Computed values

evGW0@r²SCAN gives C4HN5 (space group P21/c) a calculated lowest direct bandgap of 7.202 eV. HISS predicts that C6H6N4O2 (space group P-1) (+3% biaxial strain in the (001) plane) has a calculated lowest direct bandgap of 4.789 eV. M06-SX predicts that SiSe2 (space group P-3m1) (biaxial ε∥ = +0.75%, (0001) plane) has a calculated lowest direct bandgap of 2.070 eV and a hole effective mass (harmonic mean over directions) of 0.349 m₀. HSE gives Al6C3N2 (space group R-3m) (at p = 3 GPa) a calculated lowest direct bandgap of 1.164 eV. In the lab, C2H5NO2 (P31) shows an optical gap of 4.86 eV (UV-vis transmission). LDA predicts that gamma-glycine (C2H5NO2) has a calculated lowest direct bandgap of 5.136 eV. SCAN+rVV10 gives the yttrium niobium selenide YNbSe4 (space group I41/a) (at p = 6 GPa) a calculated lowest direct bandgap of 0.566 eV. TM gives Mg2Cd3S3Se2 (space group Imm2) a calculated lowest direct bandgap of 1.537 eV. PBE0 gives HgAlGaSe2Te2 (space group C2) a calculated lowest direct bandgap of 2.426 eV. DD-RSH-CAM predicts that C10H10Cl2HgN6O2 (space group P-1) (at p = 1.5 GPa) has a calculated lowest direct bandgap of 5.130 eV. LDA gives S (space group P3221) a calculated lowest direct bandgap of 2.284 eV. PBEsol+D3(BJ) gives tetragonal CHN (at p = 2 GPa) a calculated lowest direct bandgap of 6.547 eV. When N2 (Pa-3) is measured, the optical gap is 8.5 eV (film, 6 K, VUV absorption). HSE06+D3 predicts that N (space group C2221) (at p = 2 GPa) has a calculated lowest direct bandgap of 9.391 eV and a median of the energy distribution of optical transitions of 13.73 eV. MS2 gives BaTaSbO6 (space group P312) a calculated lowest direct bandgap of 3.230 eV. GLLB-SC predicts that the barium strontium tin selenide BaSrSn2Se4 (space group P2/m) has a calculated lowest direct bandgap of 1.958 eV. rev-vdW-DF2 predicts that Al3TeSe2 (space group C2/m) (in the unit cell of Ga3TeSe2) has a calculated lowest direct bandgap of 1.496 eV. WC predicts that Cd3STe2 (space group Imm2) (biaxial ε∥ = -1%, (001) plane) has a calculated lowest direct bandgap of 0.562 eV. r²SCANh gives the calcium titanium fluoride CaTiF6 (space group Fm-3m) a calculated lowest direct bandgap of 6.554 eV. HSE predicts that Ca2SnGeO6 (space group I4/m) (in the unit cell of Ca2TiGeO6) has a calculated lowest direct bandgap of 4.736 eV and a median of the energy distribution of optical transitions of 12.15 eV. r²SCAN0 gives In3GaAl4SbAs7 (space group Pm) (biaxial ε∥ = +1.2%, (100) plane) a calculated lowest direct bandgap of 1.665 eV. r²SCAN0 predicts that RbCdCl2Br (space group P4/mmm) (+1% uniaxial strain along [001]) has a calculated lowest direct bandgap of 4.447 eV, an energy difference ΔE with respect to the unstrained lattice of 0.346 meV/atom and a uniaxial stress (+ tensile, − compressive) of 0.491 GPa. B3PW91 predicts that the lead hydride PbH4 (space group I-43m) has a calculated lowest direct bandgap of 7.105 eV. DSH predicts that Cs2Rb2KCuSb2 (space group R-3m) (biaxial ε∥ = +2%, (10-10) plane) has a calculated lowest direct bandgap of 1.606 eV. evGW0@PBEsol predicts that the barium strontium silver oxide BaSrAg2O8 (space group P1) (in the unit cell of BaSrCu2O8) has a calculated lowest direct bandgap of 2.147 eV. LDA predicts that the calcium nickel fluoride CaNiF6 (space group R-3) (biaxial ε∥ = +1.2%, (11-20) plane) has a calculated lowest direct bandgap of 1.563 eV.